Simulation summary

trigonal Tm3P2 (P-3m1, no. 164) by r²SCAN+rVV10 -> bulk modulus K 72 GPa
CdSn2As2 (R-3m) by r²SCAN+rVV10 -> bulk modulus K 59 GPa
tetragonal AgHg2GaSe4 (I-42m, no. 121) by r2SCAN -> bulk modulus K 53 GPa
orthorhombic Cd2SiO4 (Pnma, no. 62) by r2SCAN -> bulk modulus K 71 GPa [observed: Cd2SiO4 (Fddd): bulk modulus = 119.5 GPa (by diffraction, on a single crystal)]
tetragonal Cs2V5O13 (I4mm, no. 107) by r²SCAN+U+rVV10 -> bulk modulus K 25 GPa
rhombohedral Ca4HgSe5 (R3m, no. 160) by r²SCAN+rVV10 -> bulk modulus K 38 GPa
HfMnFe4 (F-43m) by r2SCAN -> bulk modulus K 136 GPa
monoclinic Zr3NiGa3 (C2/m, no. 12) by r2SCAN -> bulk modulus K 131 GPa
trigonal GeSb4Te7, non-spin-polarized by r²SCAN+D4 -> bulk modulus K 31 GPa
cubic ZnMo2O4 (Fd-3m, no. 227) by r²SCAN+U -> bulk modulus K 169 GPa
MgFeIr (Cmcm) by r2SCAN -> bulk modulus K 149 GPa
rhombohedral Ba2Sr(AsO4)2 (R-3m, no. 166) by r2SCAN -> bulk modulus K 81 GPa
SrIr2Si2 (I4/mmm) by r2SCAN -> bulk modulus K 115 GPa
trigonal Mn2SnCl6 (P-31m, no. 162) by r²SCAN+U+rVV10 -> bulk modulus K 42 GPa
Ce3Cr2N6 (I4/mmm) by r2SCAN -> bulk modulus K 187 GPa
Cu2CdSnSe2S2 (C2) by r2SCAN -> bulk modulus K 66 GPa